At the PBEsol level, Al2 As2 O1 Rb2 in C2/m shows a volume of 24 Å³/atom.
At the HSE06 level, Cu2 Ga1 In1 S4 in I-42m shows a volume of 20 Å³/atom.
According to MACE-MPA-0 (machine-learned potential), Ge2 O7 Sr3 in I4/mmm has a volume of 13 Å³/atom.
At the PET-OMAD-S (machine-learned potential) level, Al1 Ga1 In2 S4 in P1 shows a volume of 24 Å³/atom.
At the r2SCAN level, Hg1 Se3 Zn2 in P1 shows a volume of 23 Å³/atom.
At the LDA level, Ag1 Al1 Ba1 H6 in F-43m shows a volume of 12 Å³/atom.
As measured, Au2 Np1 Si2 (I4/mmm) has a volume of 18.44 Å³/atom (diffraction). At the MACE-MPA-0 (machine-learned potential) level, Au2 Np1 Si2 in I4/mmm shows a volume of 19 Å³/atom.
At the r2SCAN level, Ir1 Pb2 in Fm-3m shows a volume of 24 Å³/atom.
At the GAM level, magnesium orthotitanate in Imma (at 8 GPa) shows a volume of 10 Å³/atom.
Experimentally, Se (P21/c) has a volume of 29.25 Å³/atom (150 K, diffraction). At the vdW-DF2 level, Se in Pm-3m shows a volume of 26 Å³/atom.
Experiment gives C16H6Cl2N4 (P21/c) at ambient pressure a volume of 11.69 Å³/atom (296 K, diffraction). At the LDA level, C16H6Cl2N4 in P21/c (at 2 GPa) shows a volume of 9 Å³/atom.
According to rVV10, NbS2 in R-3m (-1.2% biaxial strain in the (0001) plane) has a volume of 20 Å³/atom.
According to MACE-MPA-0 (machine-learned potential), Mn2Fe3Pt3 in R3m (at 9 GPa) has a volume of 13 Å³/atom.
According to SevenNet-0 (machine-learned potential), CdPb4S4Se in R3m (+0.75% uniaxial strain along [11-20]) has a volume of 26 Å³/atom.
According to PET-OMat-S (machine-learned potential), Mn3Au5 in Cmmm (at 6 GPa) has a volume of 16 Å³/atom.
In the lab, PdSe2 (Pbca) shows a volume of 21.20 Å³/atom (diffraction). According to PBEsol, palladium diselenide in Pa-3 has a volume of 19 Å³/atom.
According to LDA, normal spinel magnesium orthostannate has a volume of 11 Å³/atom.
At the r2SCAN level, Fe1 Ni1 O6 Ti2 in R3 shows a volume of 10 Å³/atom.
As measured, C6H8O4 (P1) has a volume of 9.21 Å³/atom (293 K, diffraction). At the rVV10 level, C6H8O4 in P1 shows a volume of 9 Å³/atom.
At the PET-OMat-S (machine-learned potential) level, Co1 Ir1 Ni2 Si4 in Pmm2 shows a volume of 12 Å³/atom.
According to rev-vdW-DF2, Mo1 Se3 Te3 W2 in P3m1 (at 2 GPa) has a volume of 22 Å³/atom.
According to PBEsol, Co2 Pt1 W1 in I4/mmm (at 5 GPa) has a volume of 12 Å³/atom.
According to SevenNet-l3i5 (machine-learned potential), trirutile MgBi2O6 (+3% uniaxial strain along [110]) has a volume of 14 Å³/atom.
At the PET-OMAD-S (machine-learned potential) level, Bi8 Te3 in R-3m (at 6 GPa) shows a volume of 30 Å³/atom.
According to SevenNet-l3i5 (machine-learned potential), Hf2 Nb1 O8 Ti1 in Cm (-2.4% uniaxial strain along [001]) has a volume of 13 Å³/atom.
When SiO2 (P3221) is measured, the volume is 12.56 Å³/atom (298 K, diffraction). According to r2SCAN, silica in I41/amd has a volume of 9 Å³/atom.
According to PET-MAD-S 1.6 (machine-learned potential), Mg4 S2 Se1 Te1 in I-42m has a volume of 26 Å³/atom.
According to PBEsol, MgZnIn in C2/m has a volume of 20 Å³/atom.
At the rev-vdW-DF2 level, Nb1 Se5 W1 in P21/m (+0.8% biaxial strain in the (100) plane) shows a volume of 22 Å³/atom.
According to PBEsol, Al4 Co1 Cu4 Ni1 in Cm has a volume of 13 Å³/atom.
At the PET-OMat-S (machine-learned potential) level, Pt1 Sc3 Zn2 in P-3m1 shows a volume of 18 Å³/atom.
As measured, IrO2 (P42/mnm) has a volume of 10.68 Å³/atom (diffraction). According to TM, rutile iridium oxide has a volume of 11 Å³/atom.